We ran r2SCAN on In2PtPd (Fm-3m, no. 225) (remark: without LO-TO splitting) and found that its highest optical phonon frequency at Γ is 145 1/cm.
We ran PBEsol on ZnHf4O2S (P-6m2, no. 187) and found that its enthalpy of formation is -1.49 eV atom⁻¹.
When Ag5Pd (P-62m) (on the lattice of Ag5In) is calculated with PET-OMAD-S (machine-learned potential) (remark: without LO-TO splitting), the highest optical phonon frequency at Γ is 157 1/cm.
When Ru3Ir5 (P4/mmm, no. 123) is calculated with r2SCAN, the average volume per atom is 13.9 Å³ per atom.
When ordered CoPSe0.25S0.75 (R3, no. 146) is calculated with PET-OMat-S+D3(BJ) (machine-learned potential), the bulk modulus K is 159 GPa.
We ran PBEsol on ordered Ge0.625Si0.375 (R3m, no. 160) and found that its calculated band gap E_g is 0.43 eV.
We ran HSE06 on yavapaiite-type BaGeP2O8 and found that its average volume per atom is 13.2 Å³ per atom. In experiments on it, the volume is 12.95 Å³/atom (293 K, diffraction).
We ran r²SCAN+rVV10 on Nb5VN3 (Cm) and found that its average DOS within approximately ±0.4 eV of the Fermi level is 0.458 states/eV per atom.
We ran r2SCAN on BiNiIn2AgSb (C2, no. 5) (under 8 GPa) (remark: without LO-TO splitting) and found that its highest optical phonon frequency at Γ is 192 1/cm.
We ran PBEsol on ordered Ba0.75Ca0.25Te (Cmmm, no. 65) and found that its speed of sound (shear waves, polycrystal) is 1.922 km/s and its Debye temperature (elastic) is 187.4 K.
When Sn7InNi4 (Amm2, no. 38) is calculated with PBEsol, the bulk modulus K is 102 GPa.
When beta-plumbic oxide (P42/mnm, no. 136) ((100) in-plane biaxial strain of -2.4%) is calculated with PET-OMAD-S (machine-learned potential) (remark: without LO-TO splitting), the highest optical phonon frequency at Γ is 609 1/cm. Measurements on unstrained PbO2 (P42/mnm) find a highest zone-centre phonon of 653 cm⁻¹ (Raman).
We ran EAM (force field) on MoAl3 (P63/mmc) and found that its lowest optical phonon frequency at Γ (imaginary shown as negative) is 60.22 1/cm.
When Al3Co2 (I4/mmm, no. 139) is calculated with rSCAN, the average DOS within approximately ±0.2 eV of the Fermi level is 0.267 states/eV per atom, the spin polarisation in the vicinity of the Fermi level is 53.99 % and the largest single-site spin moment (m_max) is 0.746 μ_B.
We ran PBEsol on CsRbLi2Se2 (P4mm) and found that its lowest optical phonon frequency at Γ (imaginary shown as negative) is 60.55 1/cm, its mean electronic dielectric constant ε_∞ is 4.399, its long-wavelength refractive index n_∞ averaged over polarisation directions is 2.097 and its n_e − n_o is -0.065.
When RhCo2Sn (P4/mmm) is calculated with WC, the magnetization M is 0.76 Bohr magnetons per atom.